Computed values

- LuAu3Al7 (#167), uniaxial [11-20] strain of -0.5%: DFT (r2SCAN) cell volume per atom 17.6 Å3/atom; vs experimental value: unstrained LuAu3Al7 (R-3c): volume 17.52 Å³/atom (diffraction)
- MgAl3B8 (C2/m): PET-OMat-S (machine-learned potential) heat of formation -0.07 eV/atom
- CoCuAl2 (P3m1): EAM (force field) (remark: doubtful: it relaxed to a cell whose proportions differ from the given one's by over 8%) cell volume per atom 14.0 Å3/atom
- WC-type niobium mononitride: PET-MAD-S 1.6 (machine-learned potential) lowest q = 0 optical phonon frequency ν_opt (minus sign if imaginary) 498.6 1/cm
- Ga4Sb3N (#215): PET-OMat-S (machine-learned potential) cell volume per atom 24.4 Å3/atom
- disodium disulfide (NaS) (#221): PBE+D3(BJ) (remark: doubtful: it includes the strain energy of another functional's geometry) structural energy difference relative to the P63/mmc form 336.9 meV/atom
- Cu4ClI3 (#8), P = 1 GPa: HSE03 calculated energy band gap 2.10 eV
- BaBi2 (#63): WC electronic density of states near the Fermi level (within about 0.2 eV) 0.369 states/eV per atom
- hafnium zirconate (HfZrO4) (#125): SCAN (remark: doubtful: it includes the strain energy of another functional's geometry) heat of formation -3.83 eV/atom
- α-stannous oxide, +1.5% (001) biaxial strain: DFT (LDA) (remark: doubtful: it includes the strain energy of another functional's geometry) total energy per atom referenced to zero strain 15.17 meV/atom
- diindium tritelluride (In2Te3), nanosheet, constrained to the Sb2Te3 lattice: DFT (PBE) mean NN distance 2.817 Å, thickness excluding van der Waals radii 5.627 Å, d_avg (In site to first-shell neighbours) 3.073 Å
- LaMnZn2 (P4/mmm): DFT (PBEsol) total magnetic moment per atom 0.80 Bohr magnetons per atom